First-principles data

a learned potential, on a structure that the potential relaxed and DFT didn't run on TmHfS (P4/nmm) finished: V_MLIP (MLIP-relaxed geometry, not DFT-relaxed) = 21.28 Å3/atom, E_f (MLIP energy and geometry, not DFT-relaxed) = -1.384 eV/atom, energy relative to competing phases from a machine-learning potential, on a geometry optimized with the potential but not with DFT = 111 meV/atom
DFT-r2SCAN run on tetragonal Co3 Fe1 Si4 Zr2 (P-4m2, no. 115) finished: formation energy per atom = -0.69 eV/atom
a fit to the RPA's screening (on r²SCAN's bands) run on monoclinic ordered Mg0.5Zn0.5P2 (P21/c, no. 14) finished: range-separation parameter μ = 1.20 Å⁻¹
PBEsol+U+V run on Rb2NiPdF6 (P4/mmm), element: Pd finished: mean U_LR = 6.15 eV, mean linear-response V (metal–ligand) = 1.43 eV, PBEsol+U+V d-orbital weight at the VBM = 38 %
DFT-HSE06 run on BaCuAs (P63/mmc) finished: formation energy per atom = -0.91 eV/atom
DFT-HSE06 run on monoclinic Ge1 K1 Mg1 S3 (Cm, no. 8) finished: theoretical E_gap = 3.39 eV
DFT-HSE06 run on rhombohedral Ac2 Ca1 Hf1 O6 (R3, no. 146) finished: theoretical smallest direct gap = 5.83 eV, density ρ = 8.31 g/cc, energy above the lowest-energy combination of other phases = 3 meV/atom
r²SCAN+D4 run on orthorhombic H6 Si2 Te1 (Pnn2, no. 34) finished: total magnetic moment per atom = 0.00 μ_B/atom
DFT-r2SCAN run on Mn7O8(AsO4) (F-43m) finished: density ρ = 4.97 g/cc, energy above the lowest-energy combination of other phases = 80 meV/atom, cohesive energy Ec = 4.87 eV/atom, total DOS at the Fermi energy = 0.24 per eV per atom
DFT-PBE run on KPt2Se3 (R-3m) finished: total magnetic moment per atom = 0.00 μ_B/atom
r²SCAN+U run on alpha-quartz-type FePO4 (P3121) finished: volumetric strain ΔV/V0 due to filling with Li = -5.2 %, average Li insertion potential vs. Li metal = 3.17 V, mean binding energy of lithium in the interstices = 3.17 eV/atom, incorporated Li content x (atoms/f.u.) = 1, energy above competing phases after full Li insertion = 29 meV/atom
DFT-HSE06 run on orthorhombic F2 In1 O2 Tl1 (Fdd2, no. 43) finished: theoretical E_gap = 1.86 eV
r²SCAN+U+rVV10 run on TlCrCl3 (C2/c) finished: formation energy per atom = -1.29 eV/atom
DFT-PBE run on fergusonite-type NdTaO4 (remark: 4f moments left out) finished: total magnetic moment per atom = 0.00 μ_B/atom
DFT-r2SCAN run on hexagonal B2 Ni3 Sc1 (P6/mmm, no. 191) finished: shear modulus μ = 115 GPa, tensile modulus = 294 GPa
r²SCAN0 run on orthorhombic Be1 F3 Li1 (Pbca, no. 61) finished: V/N = 9.1 Å3/atom
G₀W₀@r²SCAN run on cubic CsSnBr3 (Pm-3m), start: r²SCAN finished: minimum over k of Ec(k) − Ev(k) in r2SCAN-based G0W0 = 1.16 eV, energy difference between the lowest direct and fundamental quasiparticle gaps (G₀W₀, r²SCAN starting point) = 0.00 eV
r²SCAN+rVV10 run on Ca3InAs3 (Pnma) finished: total magnetic moment per atom = 0.00 μ_B/atom
DFT-PBE run on CaHfGeO5 (C2/c) finished: theoretical smallest direct gap = 3.68 eV
DFT-r2SCAN run on orthorhombic Au1 La1 Pt1 (Pnma, no. 62) finished: density ρ = 13.02 g/cc, energy above the lowest-energy combination of other phases = -7 meV/atom, cohesive energy Ec = 5.39 eV/atom, total DOS at the Fermi energy = 0.38 per eV per atom
DFT-HSE06 run on monoclinic B2 Cu2 S5 Zn1 (Cm, no. 8) finished: V/N = 15.3 Å3/atom
DFT-r2SCAN run on orthorhombic As1 Co1 Zr1 (Pnma, no. 62) finished: formation energy per atom = -0.86 eV/atom
DFT-r2SCAN run on trigonal Gd1 La3 O6 (P3m1, no. 156) finished: formation energy per atom = -3.67 eV/atom
DFT-r2SCAN run on Li2Ba (I41/amd) finished: total magnetic moment per atom = 0.00 μ_B/atom
vdW-DF3-opt2 run on orthorhombic I1 Ra1 Sb1 (Pnma, no. 62) finished: V/N = 40.1 Å3/atom
r²SCANh run on LiCdBO3 (P-1) finished: total magnetic moment per atom = 0.00 μ_B/atom
DFT-r2SCAN run on orthorhombic Ca3 Cr1 N3 (Cmcm, no. 63) finished: V/N = 15.4 Å3/atom [experiment: volume 15.72 Å³/atom (diffraction)]
DFT-r2SCAN run on orthorhombic Mg1 Mn3 P3 Sc2 (Amm2, no. 38) finished: V/N = 15.4 Å3/atom
r²SCAN+U+rVV10 run on monoclinic Br4 S1 V2 (C2/c, no. 15) finished: total magnetic moment per atom = 0.00 μ_B/atom
LAK run on orthorhombic Na5 P1 Si1 Zn1 (Pmm2, no. 25) finished: formation energy per atom = -0.14 eV/atom
DFT-r2SCAN run on monoclinic Cd3 Se2 Te2 Zn1 (C2, no. 5) finished: V/N = 30.1 Å3/atom
G0W0 with the Wannier-Mott model (from r²SCAN) run on tetragonal Ag1 Cs1 H2 (I-42d, no. 122) (remark: with the binding by the Wannier-Mott model) finished: theoretical optical band gap (G0W0-BSE) = 3.52 eV